With PET-OMat-S+D3(BJ) (machine-learned potential), we obtain for InGaAlAs3 in Cm a bulk modulus B of 64 GPa.

With revPBE, we obtain for tetragonal Zr$_{2}$InRbO$_{6}$ in I$\bar{4}$2m a directionally averaged hole effective mass (harmonic mean) of 1.482 m_0.

Calculations on orthorhombic NbTa$_{2}$N$_{3}$ in Pmc2$_{1}$ ((100)-plane biaxial strain: +0.5%) with DFT-PBE yield an a-axis length of 2.916 Å, a length of lattice vector b of 9.107 Å, a c lattice constant of 5.261 Å, a D$_{calc}$ of 11.81 g/cm³, a mean nearest-neighbour (NN) spacing of 2.093 Å and a distance from nitrogen to the closest atom in its first coordination shell of 2.042 Å.

Calculations on tetragonal Ru$_{2}$CaSrO$_{6}$ in I$\bar{4}$2m (uniaxial ε_[100] = +2%, ε$_{⊥}$ = 0) with DFT-r2SCAN yield a DOS within ~0.2 eV of E$_{F}$ of 0.776 states/eV per atom, an E$_{strained}$ − E$_{unstrained}$ of 3.021 meV/atom and a uniaxial stress σ (positive in tension) of 4.513 GPa.

With DFT-PBE, we obtain for WMoS2Se2 in P-6m2 (-3% biaxial strain in the (0001) plane) a calculated E$_{gap}$ of 0.87 eV. In the lab, WMoS2Se2 (alloy, P63/mmc) shows an optical gap of 1.74 eV (nanostructure, UV-Vis absorbance).

With DFT-r2SCAN, we obtain for LiNi3Cu3Sn in Amm2 (-1.6% biaxial strain in the (100) plane) a distance from Cu to its farthest first-shell neighbor of 2.676 Å and an out-of-plane strain normal to (100) of 1.081 %.

Calculations on tetragonal MoCuBa$_{2}$Se$_{6}$ in I4/m with DFT-PBEsol yield a cell volume per atom of 25.4 Å3/atom.

Calculations on cubic Mn in I$\bar{4}$3m with DFT-PBE (remark: doubtful) yield a cell volume per atom of 11.1 Å3/atom. When Mn (I-43m) is measured, the volume is 12.20 Å³/atom (diffraction).

Calculations on rhombohedral TaZrCSi in R3m (at 16 GPa) with DFT-PBE yield an a-axis length of 3.139 Å, a c lattice constant of 19.65 Å, a D$_{calc}$ of 9.274 g/cm³, a mean nearest-neighbour (NN) spacing of 2.306 Å, a distance from zirconium to the closest atom in its first coordination shell of 2.246 Å and a distance from Zr to its farthest first-shell neighbor of 2.246 Å.

Calculations on trigonal GaAgCo in P3m1 (FM ordering) with DFT-PBE yield an a-axis length of 2.827 Å, a c lattice constant of 6.426 Å, a D$_{calc}$ of 8.829 g/cm³ and a mean nearest-neighbour (NN) spacing of 2.561 Å.

With DFT-PBEsol, we obtain for rhombohedral Ga$_{2}$In$_{3}$P$_{4}$As in R3m (at 4 GPa) a CBM effective mass of 0.08 m_0.

Calculations on orthorhombic Cu$_{2}$MgO$_{3}$ in Cmc2$_{1}$ with MACE-MPA-0 (machine-learned potential) yield a cell volume per atom of 11.9 Å3/atom. Measurements on Cu2MgO3 (Pmmn) find a volume of 9.94 Å³/atom (diffraction).

Calculations on orthorhombic GaInAs$_{2}$ in Aem2 with DFT-PBEsol yield a cell volume per atom of 25.4 Å3/atom.

With PBE0, we obtain for Al6PN5 in P31m a calculated E$_{gap}$ of 5.10 eV.

Calculations on R8 Si in R$\bar{3}$ (uniaxial ε_[0001] = +1%, ε$_{⊥}$ = 0) with PET-OMAD-S (machine-learned potential) yield a softest optical mode frequency at q = 0 (negative if unstable) of 98.40 cm-1.

Calculations on orthorhombic Al$_{3}$In$_{3}$Sc$_{2}$N$_{8}$ in Cmm2 (+2.25% shear, axes [100] and [001]) with DFT-PBE yield an E$_{strained}$ − E$_{unstrained}$ of 1.794 meV/atom and a shearing stress (τ) of 1.899 GPa.

With PET-MAD-S 1.6 (machine-learned potential), we obtain for kesterite SnZnCu$_{2}$Se$_{4}$ ((001)-plane biaxial strain: +2.4%) an E$_{strained}$ − E$_{unstrained}$ of 5.086 meV/atom and a ⟨σ$_{∥}$⟩ (tension positive) of 1.443 GPa.

With DFT (LDA), we obtain for orthorhombic InB$_{5}$N$_{6}$ in Amm2 (remark: doubtful) a directionally averaged hole effective mass (harmonic mean) of 1.019 m_0.

Calculations on orthorhombic GaSb in Pmmn (same cell size and shape as InSb) with DFT-PBE yield a mean nearest-neighbour (NN) spacing of 3.067 Å and an average of the 8 shortest interatomic distances from the Ga site of 3.210 Å.

With DFT-PBE, we obtain for monoclinic Ge$_{4}$S$_{3}$Se$_{5}$ in C2 ((001) biaxial strain, ε$_{∥}$ = +2%, ε$_{⊥}$ = 0) (remark: doubtful) a CBM effective mass of 0.41 m_0.

With DFT-PBE, we obtain for triclinic ZnCd$_{3}$O$_{4}$ in P$\bar{1}$ (Cm ordered phase) an a-axis length of 3.288 Å, a length of lattice vector b of 5.714 Å, a c lattice constant of 5.728 Å, a D$_{calc}$ of 7.637 g/cm³ and a mean nearest-neighbour (NN) spacing of 2.269 Å.

With DFT-r2SCAN, we obtain for cubic NiYSb in F$\bar{4}$3m a Poisson's ratio (Hill) of 0.243, a longitudinal sound velocity v$_{l}$ (polycrystalline) of 5.045 km/s, a v$_{t}$ (polycrystal) of 2.939 km/s and a Debye characteristic temperature from elastic data of 350.9 K.

With DFT-PBEsol, we obtain for rhombohedral AlAg in R$\bar{3}$m a Debye characteristic temperature from elastic data of 261.2 K.

With vdW-DF-cx, we obtain for orthorhombic NbTi$_{2}$ZrHfN$_{5}$ in Imm2 (+2% axial strain in the [010] direction) a DOS within ~0.2 eV of E$_{F}$ of 0.411 states/eV per atom.